HSE06+D3 run on triclinic C8H14O6S2 (P-1, #2) finished: mean atomic volume = 9.1 Å³/atom [expt.: volume 9.25 Å³/atom (120 K, diffraction)]
GGA-PBEsol run on layered lithium chromium oxide (R-3m, #166), +1.6% axial strain along [0001] at fixed cross-section (remark: not the ground state) finished: conduction-band effective mass = 1.18 m0